Calculated properties

PbFCl-type barium fluorochloride by HSE06 -> calculated energy gap 6.83 eV
zinc beryllium telluride ZnBe₃Te₄ in R3m, #160 by r²SCAN+rVV10 -> net spin moment 0.00 μ_B/atom
barium gallium nitride Ba₆Ga₅N in R3̄c, #167, (112̄0) face by r²SCAN -> work function Φ 2.26 eV
scandium titanium germanide ScTiGe₄ in Amm2, #38 by RPBE (remark: −0.47 eV and −0.28 eV on other faces) -> N adsorption energy (RPBE) -0.04 eV
SrGa₈Ge₃Br₃₂ in C2/m, #12 by HSE06 -> calculated energy gap 3.60 eV
Ba2ZnO3 in C2/c, (11-1) surface by r²SCAN -> surface energy σ 0.73 J/m^2
tetragonal SrTiO3 in I4/mcm by the study of doping limits (r²SCAN, against HSE06's band edges) -> upper limit of the Fermi level under n-type doping, measured down from the CBM -1.24 eV, p-type Fermi-level pinning energy above the valence-band maximum 1.11 eV
BiO(NO3) in Aem2 by r²SCAN+D4 -> cell volume per atom 13.3 Å³/atom
niobium palladium phosphide Nb₅Pd₄P₄ in I4/m, #87 by PBEsol -> cell volume per atom 14.7 Å³/atom; vs measured: volume = 14.86 Å³/atom (295 K, diffraction)
In₂TeSe in R3m, #160 by r²SCAN+rVV10 -> shear modulus μ 14 GPa, Young's modulus 35 GPa
magnesium cadmium tungsten oxide Mg₂CdWO₆ in R3, #146 by HSE06 -> calculated Eg^dir 4.39 eV, calculated band gap with SOC 4.17 eV
NaGaO2 in Pna21, temperature: 300, carriers: electrons, doping: 19 by r²SCAN's bands with HSE06's correction to the gap (with spin-orbit coupling) -> calculated band gap with SOC 4.65 eV